{"formula": "B2PN", "sg": "#8", "xc": "PET-OMAD-S (machine-learned potential)", "mean atomic volume [Å^3/atom]": 8.6}
{"formula": "Na", "sg": "Im-3m", "xc": "PBEsol", "mean atomic volume [Å^3/atom]": 36.3, "experimental value": "volume = 39.49 Å³/atom (293 K, diffraction)"}
{"formula": "nickeline (NiAs)", "sg": "P63/mmc", "xc": "PET-OMat-S (machine-learned potential)", "mean atomic volume [Å^3/atom]": 14.4, "experimental value": "volume = 14.07 Å³/atom (diffraction)"}
{"formula": "Hf", "sg": "P6/mmm", "xc": "AM05", "mean atomic volume [Å^3/atom]": 21.3, "experimental value": "Hf (P63/mmc): volume = 22.35 Å³/atom (diffraction)"}
{"formula": "Cu2AgRu", "sg": "#119", "xc": "MACE-MPA-0 (machine-learned potential)", "mean atomic volume [Å^3/atom]": 14.1}
{"formula": "TiNbC2", "sg": "R-3m", "xc": "PBEsol", "mean atomic volume [Å^3/atom]": 10.5}
{"formula": "delafossite CuAlO2", "sg": "R-3m", "xc": "PBEsol", "mean atomic volume [Å^3/atom]": 9.9, "experimental value": "volume = 10.04 Å³/atom (diffraction)"}
{"formula": "SnGeSSe", "sg": "#160", "case": "ε_biax = +1.5% in the (0001) plane", "xc": "optB88-vdW", "mean atomic volume [Å^3/atom]": 24.8}
{"formula": "alpha-GeTe", "case": "ε_biax = +1% in the (0001) plane", "xc": "PBE", "mean atomic volume [Å^3/atom]": 28.2, "experimental value": "unstrained GeTe (Fm-3m): volume = 26.81 Å³/atom (diffraction)"}
{"formula": "full-Heusler NbFe2Al", "sg": "Fm-3m", "xc": "PBEsol", "mean atomic volume [Å^3/atom]": 12.5}
{"formula": "Ti", "sg": "P6/mmm", "case": "at 6 GPa", "xc": "LDA", "mean atomic volume [Å^3/atom]": 15.2, "experimental value": "Ti (P63/mmc) at ambient pressure: volume = 17.66 Å³/atom (diffraction)"}
{"formula": "B2 MgAg", "sg": "Pm-3m", "xc": "PBEsol", "mean atomic volume [Å^3/atom]": 17.7, "experimental value": "volume = 16.85 Å³/atom (diffraction)"}
{"formula": "CaCN2", "sg": "#166", "xc": "r2SCAN", "mean atomic volume [Å^3/atom]": 14.5, "experimental value": "volume = 14.54 Å³/atom (diffraction)"}
{"formula": "Ti2Ni3S2", "sg": "#166", "xc": "PET-OMat-S (machine-learned potential)", "mean atomic volume [Å^3/atom]": 13.5}
{"formula": "MoWCSi", "sg": "#156", "xc": "r2SCAN", "mean atomic volume [Å^3/atom]": 12.5}
{"formula": "Nb2ZrCN2", "sg": "#139", "xc": "r²SCAN+D3(BJ)+SOC", "mean atomic volume [Å^3/atom]": 11.3}
{"formula": "Zr2Ag", "sg": "I4/mmm", "case": "+1.5% biaxial strain in the (001) plane", "xc": "AM05", "mean atomic volume [Å^3/atom]": 20.8, "experimental value": "unstrained Zr2Ag (I4/mmm): volume = 21.08 Å³/atom (diffraction)"}
{"formula": "TiSiC2", "sg": "#115", "case": "ε_biax = -2.4% in the (110) plane", "xc": "PBEsol", "mean atomic volume [Å^3/atom]": 11.4}
{"formula": "NbRh3", "sg": "Pm-3m", "xc": "PBE", "mean atomic volume [Å^3/atom]": 14.7, "experimental value": "volume = 14.34 Å³/atom (diffraction)"}
{"formula": "antifluorite Li2Se", "xc": "PET-OMat-S+D3(BJ) (machine-learned potential)", "mean atomic volume [Å^3/atom]": 16.7, "experimental value": "volume = 18.05 Å³/atom (diffraction)"}
{"formula": "galena (PbS)", "case": "ε_biax = +1.5% in the (001) plane", "xc": "PBEsol", "mean atomic volume [Å^3/atom]": 26.4, "experimental value": "unstrained PbS (Fm-3m): volume = 25.91 Å³/atom (150 K, diffraction)"}
{"formula": "C15 CaPt2", "sg": "Fd-3m", "xc": "PBEsol", "mean atomic volume [Å^3/atom]": 18.3}
{"formula": "Pt2Si", "sg": "#139", "case": "ε_biax = +1% in the (001) plane", "xc": "PBE", "mean atomic volume [Å^3/atom]": 16.1, "experimental value": "unstrained Pt2Si (I4/mmm): volume = 15.49 Å³/atom (diffraction)"}
{"formula": "CaF2-type CoSi2", "case": "ε_[110] = -1%, uniaxial", "xc": "GFN1-xTB (tight binding)", "mean atomic volume [Å^3/atom]": 13.6, "experimental value": "unstrained CoSi2 (Fm-3m): volume = 12.87 Å³/atom (diffraction)"}